Al2 As1 Ga1 Sr1 [P3m1, no. 156]
functional: SevenNet-l3i5 (machine-learned potential)
mean atomic volume: 24.1 Å3/atom

HgTe [F-43m]
functional: PET-OMat-S (machine-learned potential)
mean atomic volume: 37.1 Å3/atom
measured: volume = 34.01 Å³/atom (diffraction)

Al2 O6 Sc1 Ti1 [R3, no. 146]
functional: MACE-MPA-0 (machine-learned potential)
mean atomic volume: 9.8 Å3/atom

ordered Hf0.25Zr0.75O2 [I-42m, no. 121]
functional: MACE-MPA-0+D3(BJ) (machine-learned potential)
mean atomic volume: 11.4 Å3/atom

NbRuO4 [P21/c]
functional: MACE-MPA-0 (machine-learned potential)
mean atomic volume: 10.7 Å3/atom

Se1 Te1 [C2, no. 5]
functional: PET-OMAD-S (machine-learned potential)
mean atomic volume: 27.8 Å3/atom

MgO [Fm-3m]
functional: r2SCAN
mean atomic volume: 9.3 Å3/atom
measured: volume = 9.35 Å³/atom (300 K, diffraction)

akimotoite (magnesium metasilicate) [R-3, no. 148]
functional: PBE
mean atomic volume: 9.0 Å3/atom
measured: volume = 8.75 Å³/atom (diffraction)

Ag1 Ni3 [Pm-3m, no. 221]
functional: PBEsol
mean atomic volume: 11.9 Å3/atom

Co2 Fe3 Pd1 [Cmmm, no. 65]
functional: EAM (force field)
remark: doubtful: it relaxed to a cell whose proportions differ from the given one's by over 8%
mean atomic volume: 11.9 Å3/atom

TlIn [R-3m]
functional: PBE
mean atomic volume: 28.9 Å3/atom

ordered Sc0.25Al0.5In0.25N [Cmmm, no. 65]
functional: SevenNet-l3i5 (machine-learned potential)
mean atomic volume: 10.6 Å3/atom

Pt1 S3 Se3 Sn2 [Cm, no. 8]
functional: r2SCAN+rVV10
mean atomic volume: 23.2 Å3/atom

Fe1 Ni3 [Pmmn, no. 59]
functional: EAM (force field)
mean atomic volume: 10.5 Å3/atom
measured: Fe1 Ni3 (Pm-3m): volume = 11.14 Å³/atom (diffraction)

NiO [Fm-3m]
functional: SevenNet-0 (machine-learned potential)
mean atomic volume: 9.4 Å3/atom
measured: volume = 9.12 Å³/atom (diffraction)

O6 Si2 Ti1 [C2, no. 5]
functional: rigid-ion Morse (force field)
mean atomic volume: 14.4 Å3/atom